DFT results

Q: What does CHGNet 0.3.0 (machine-learned potential) give for SiO2 in P6222?
A: The volume is 14.1 Å³/atom.
In the lab, it shows a volume of 13.23 Å³/atom (diffraction).

Task: estimate the GGA-PBE result for orthorhombic Cs2SnBr3I3 in Fmm2 (+0.75% biaxial strain in the (001) plane).
Answer: lattice constant a 11.69 Å, lattice constant b 11.81 Å, lattice constant c 11.69 Å, density 4.139 g/cm³, mean distance to the nearest neighbour 3.067 Å and shortest distance from I to its first shell of neighbours 2.890 Å

Q: What does mBJ give for trigonal Ga3AlIn2N6 in P31m (-1.5% uniaxial strain along [1-100])?
A: The hole mass (harmonic mean over directions) is 0.597 m_e.

Task: estimate the r²SCAN result for hexagonal YCl3 in P6_3/m (-0.8% uniaxial strain along [0001]).
Answer: mean transverse strain 0.605 %

Task: estimate the GGA-PBEsol result for cubic Mn3GaN in Pm-3m (no spin).
Answer: lattice constant a 3.714 Å, density 8.057 g/cm³ and mean distance to the nearest neighbour 2.011 Å
Experiment gives Mn3GaN (perovskite type, Pm-3m) a = 3.903 Å (powder, 293 K).

Task: estimate the r²SCAN result for Be3ZnSe4 in P-43m.
Answer: hole mass (harmonic mean over directions) 0.381 m_e, shear modulus (Hill average) 47.06 GPa, Young's modulus (Hill average) 117.0 GPa, elastic constant C11 120.2 GPa and elastic constant C12 53.44 GPa

Q: What does GGA-PBE give for rhombohedral Hf4ZrC5 in R-3m (-1% biaxial strain in the (0001) plane)?
A: The density of states within about 0.2 eV of the Fermi level is 0.142 states/eV per atom, the energy relative to the unstrained cell is 4.273 meV/atom and the mean in-plane stress, positive in tension is -5.396 GPa.

Task: estimate the PBE+D3(BJ) result for Bi3Te2O in P-3m1.
Answer: formation energy -0.32 eV/atom

Task: estimate the r²SCAN result for orthorhombic PdAu2In3 in Cmmm (-1% biaxial strain in the (100) plane).
Answer: mean in-plane stress, positive in tension -1.101 GPa

Q: What does RPBE give for tetragonal LaYNb2O8 in I-4 (remark: doubtful)?
A: The mean electron effective mass is 3.45 m_e.

Q: What does SevenNet-l3i5 (machine-learned potential) give for monoclinic Al2TaNbO8 in Cm (-1.2% biaxial strain in the (010) plane)?
A: The volume is 12.0 Å³/atom.

Task: estimate the GGA-PBE result for orthorhombic Li2AgCl3 in Immm (+2.4% biaxial strain in the (100) plane).
Answer: mean electron effective mass 0.44 m_e